Computed values

MACE-MPA-0 (machine-learned potential) run on GaCuAsBr (I212121) finished: mean atomic volume = 24.8 Å³/atom
PBE run on GaZn3 (Immm) finished: mean atomic volume = 16.5 Å³/atom
r²SCAN run on KYSn2O6 (Amm2), at 2.5 GPa finished: mean atomic volume = 13.0 Å³/atom
rigid-ion Morse (force field) run on anatase-type SnO2 (I41/amd) finished: mean atomic volume = 13.2 Å³/atom [measured: SnO2 (P42/mnm): volume 11.92 Å³/atom (diffraction)]
PBE run on SnHfS4 (P21/c) finished: mean atomic volume = 22.9 Å³/atom
PET-OMat-S (machine-learned potential) run on ZnTlPt2 (P4/mmm) finished: mean atomic volume = 17.2 Å³/atom
rev-vdW-DF2 run on PbSiP2 (R3m) finished: mean atomic volume = 26.2 Å³/atom
PBEsol run on CoNi4Cu5 (P-6m2), -1.5% biaxial strain in the (0001) plane (remark: doubtful) finished: mean atomic volume = 10.5 Å³/atom
PBEsol run on InGaPAs (Pm), +1.2% biaxial strain in the (100) plane finished: mean atomic volume = 24.2 Å³/atom
PBEsol run on zinc-blende ZnSe (F-43m), -2% biaxial strain in the (001) plane finished: mean atomic volume = 22.0 Å³/atom [measured: unstrained ZnSe (F-43m): volume 22.55 Å³/atom (diffraction)]
CHGNet 0.3.0+D3(BJ) (machine-learned potential) run on LiAsF6 (R-3), +3% biaxial strain in the (10-10) plane finished: mean atomic volume = 12.1 Å³/atom
PBEsol run on BaYbMg4Bi4 (C2/m) finished: mean atomic volume = 31.3 Å³/atom